Calculations on Ta2Ir intermetallic (I4/mmm) (uniaxial strain ε = +1% along [001]) with r2SCAN yield a density of states within about 0.2 eV of the Fermi energy of 0.914 states/eV per atom, an average band velocity magnitude at EF of 3.889 10⁵ m/s, a strain energy of 1.052 meV/atom and a longitudinal stress in uniaxial tension (+) or compression (−) of 2.342 GPa.
Calculations on CeLi2In intermetallic (Fm-3m) with PBEsol (remark: doubtful) yield a density of states within about 0.2 eV of the Fermi energy of 3.555 states/eV per atom.
Calculations on Ge5NbSiTi2 (C2) with optB88-vdW yield a density of states within about 0.2 eV of the Fermi energy of 0.346 states/eV per atom.
With r2SCAN, we obtain for ZrGa2-type Al2Ti (strained +2.25% in shear between [001] and [010]) a density of states within about 0.2 eV of the Fermi energy of 0.405 states/eV per atom, a strain energy of 2.692 meV/atom and a τ of 2.452 GPa.
With LDA, we obtain for Ti2Pt3Rh3 intermetallic (R-3m) (at the lattice parameters of Ti2Zn3Rh3) a density of states within about 0.2 eV of the Fermi energy of 0.567 states/eV per atom.
Calculations on a sheet of WReSeS3 (-2% uniaxial strain along a shortest lattice vector) with TASK yield a density of states within about 0.2 eV of the Fermi energy of 0.447 states/eV per atom.
Calculations on Ni2CuTi5 intermetallic (Imm2) with rMS-RPBEl yield a density of states within about 0.2 eV of the Fermi energy of 1.401 states/eV per atom.
Calculations on CoZn6Pd intermetallic (P4/mmm) (pressurized to 10 GPa) with r2SCAN yield a density of states within about 0.2 eV of the Fermi energy of 0.449 states/eV per atom.
With WC, we obtain for MoCo4Al5 intermetallic (P4/mmm) (under biaxial strain of -3% in the (100) plane, other dimensions fixed) a density of states within about 0.2 eV of the Fermi energy of 0.574 states/eV per atom.
Calculations on FeMg6Ge2 (P-62m) (-4.5% biaxial strain in the (11-20) plane, other dimensions held) with BEEF-vdW yield a density of states within about 0.2 eV of the Fermi energy of 0.328 states/eV per atom, a spin polarisation of the electronic states near the Fermi level of -5.07 % and a maximum local spin moment of 1.878 μB.
With HSE06, we obtain for Bi4P3Se (Pm) (remark: doubtful: it relaxed to a cell whose proportions differ from the given one's by over 8%) a density of states within about 0.2 eV of the Fermi energy of 0.290 states/eV per atom.
Calculations on Mg2Fe3Ga intermetallic (R-3m) with TPSS yield a density of states within about 0.2 eV of the Fermi energy of 0.889 states/eV per atom, a spin polarisation of the electronic states near the Fermi level of -49.11 % and a maximum local spin moment of 2.289 μB.
Calculations on HfAl2Ga6 intermetallic (P6/mmm) with PBEsol (remark: doubtful: the k-mesh, or the interpolation on it, may be too coarse) yield a density of states within about 0.2 eV of the Fermi energy of 0.430 states/eV per atom.
With HSE06, we obtain for C40 Si2V (P6222) (uniaxial strain ε = +2% along [0001]) a density of states within about 0.2 eV of the Fermi energy of 0.343 states/eV per atom.
Calculations on the nickel lead silicide Ni5PbSi (P4/mmm) (at the lattice parameters of Ni5GeSi) with r²SCAN+rVV10 yield a density of states within about 0.2 eV of the Fermi energy of 0.196 states/eV per atom.
Calculations on Cu2Ni3Sn2 intermetallic (C2/m) (-0.75% (001) biaxial strain) with PBEsol yield a density of states within about 0.2 eV of the Fermi energy of 0.586 states/eV per atom, a strain energy of 0.875 meV/atom and an avg. in-plane stress (+ = tension) of -1.162 GPa.
Calculations on the magnesium mercury tin selenide Mg2HgSnSe4 (Pmm2) with HSE06 yield a density of states within about 0.2 eV of the Fermi energy of 0.126 states/eV per atom.
With LDA (VWN), we obtain for the strontium copper palladium phosphide Sr2CuPd3P4 (P-4m2) (+3% (001) biaxial strain) (remark: doubtful) a density of states within about 0.2 eV of the Fermi energy of 0.417 states/eV per atom.
Calculations on Ca2MgNi4Al3 intermetallic (P-4m2) with SCAN yield a density of states within about 0.2 eV of the Fermi energy of 0.553 states/eV per atom.
With r2SCAN, we obtain for GeSU (P4/nmm) a density of states within about 0.2 eV of the Fermi energy of 1.130 states/eV per atom, a spin polarisation of the electronic states near the Fermi level of 86.79 % and a maximum local spin moment of 2.199 μB. Experiment gives GeSU (P4/nmm) an ordered moment of 1.26 μB (for U, 4 K, neutron powder diffraction).
Calculations on YCo2NiGa4 intermetallic (R-3m) with r²SCAN+rVV10 yield a density of states within about 0.2 eV of the Fermi energy of 0.517 states/eV per atom.
With PBEsol+SOC, we obtain for the plutonium rhodium silicide PuRh2Si2 (I4/mmm) (+3% (100) biaxial strain) (remark: not the ground state) a density of states within about 0.2 eV of the Fermi energy of 1.523 states/eV per atom, a maximum local spin moment of 4.594 μB and a maximum magnitude of the site-projected orbital moment of 2.596 μB.
With r2SCAN, we obtain for Nb2Co3Sn2 intermetallic (R3m) a density of states within about 0.2 eV of the Fermi energy of 0.333 states/eV per atom, a spin polarisation of the electronic states near the Fermi level of 91.03 % and a maximum local spin moment of 1.468 μB.
With r²SCAN+D3(BJ), we obtain for Se2SnTe2Zr (Cm) (-2.4% (100) biaxial strain) a density of states within about 0.2 eV of the Fermi energy of 0.235 states/eV per atom, a strain energy of 11.24 meV/atom and an avg. in-plane stress (+ = tension) of -2.614 GPa.
Calculations on Ti5Cu3Ru2 intermetallic (P3m1) (at the lattice parameters of Ti5Cu3Al2) with HSE06 yield a density of states within about 0.2 eV of the Fermi energy of 0.690 states/eV per atom.
With PBEsol, we obtain for Co5Ni3Pt2 intermetallic (Amm2) a density of states within about 0.2 eV of the Fermi energy of 1.009 states/eV per atom, a spin polarisation of the electronic states near the Fermi level of -68.47 % and a maximum local spin moment of 1.815 μB.
With HSE06+D3(BJ), we obtain for the tin sulfide SnS2 (P-6m2) (at the lattice parameters of MoS2) a density of states within about 0.2 eV of the Fermi energy of 0.196 states/eV per atom and an average band velocity magnitude at EF of 3.627 10⁵ m/s.
With r2SCAN, we obtain for NbSnS2Se2 (P-3m1) (-0.5% biaxial strain in the (0001) plane) a density of states within about 0.2 eV of the Fermi energy of 0.351 states/eV per atom.
With GFN1-xTB (tight binding), we obtain for C3Si2 (R3m) (pressurized to 2 GPa) (remark: doubtful: it relaxed to a cell whose proportions differ from the given one's by over 8%) a density of states within about 0.2 eV of the Fermi energy of 0.113 states/eV per atom.
Calculations on the technetium fluoride TcF6 (R-3) (pressurized to 2 GPa) with rVV10 yield a density of states within about 0.2 eV of the Fermi energy of 1.619 states/eV per atom.
With SCAN+rVV10, we obtain for the zirconium aluminum chromium oxide Zr6AlCrO2 (Amm2) (pressurized to 8 GPa) a density of states within about 0.2 eV of the Fermi energy of 0.656 states/eV per atom.
Calculations on the hafnium zirconium nitride Hf4ZrN4 (I4/m) with TM yield a density of states within about 0.2 eV of the Fermi energy of 0.412 states/eV per atom.